Experiment gives CsNdO2 (P63/mmc) a volume of 20.03 Å³/atom (diffraction). When CsNdO2 [P6_3/mmc] is calculated with r²SCAN, the atomic volume is 20.3 Å³ per atom.

When YCu2ScTe4 [P2/m] is calculated with r2SCAN+rVV10, the magnetic moment is 0.00 μ_B/atom.

Experiment gives SnNbS2 (P63/mmc) a density of 5.51 g/cm³ (X-ray density, X-ray powder diffraction). When SnNbS2 [P6_3/mmc] is calculated with r²SCAN, the crystal density is 5.42 g/cm³, the decomposition energy (negative if stable) is 0 meV atom⁻¹, the cohesive energy Ec is 4.89 eV atom⁻¹ and the total density of states (TDOS) at EF is 0.28 per eV per atom.

When Sc2VO5 [P1] is calculated with r2SCAN+U, the crystal density is 4.16 g/cm³ and the decomposition energy (negative if stable) is -3 meV atom⁻¹.

We ran r²SCAN on a (111)-oriented surface of C15 CaNi2 and found that its WF is 2.70 eV.

Experiment gives FeO (wüstite, Fm-3m) a density of 5.7 g/cm³. We ran r2SCAN+U on FeO [I4/mmm] and found that its crystal density is 5.75 g/cm³ and its decomposition energy (negative if stable) is 28 meV atom⁻¹.

When Ba4HfTi3O12 [I4mm] is calculated with HSE06, the theoretical band gap Eg is 3.59 eV.

We ran r²SCAN on a (001)-oriented surface of Ba4SbCl5 [Immm] and found that its surface energy σ is 0.23 J/m2.

We ran r²SCAN on TiNbSi [Fmmm] and found that its crystal density is 5.89 g/cm³, its decomposition energy (negative if stable) is 31 meV atom⁻¹, its cohesive energy Ec is 5.95 eV atom⁻¹ and its total density of states (TDOS) at EF is 0.64 per eV per atom.

When a (121)-oriented surface of SrPdCu [Imma] is calculated with r²SCAN, the WF is 2.61 eV.

We ran r²SCAN on a (121)-oriented surface of Cu2SiSeS2 [Imm2] (remark: may be polar) and found that its surface energy σ is 0.47 J/m2.

When Ag2In2TeS3 [C2] is calculated with HSE06, the theoretical band gap Eg is 1.31 eV.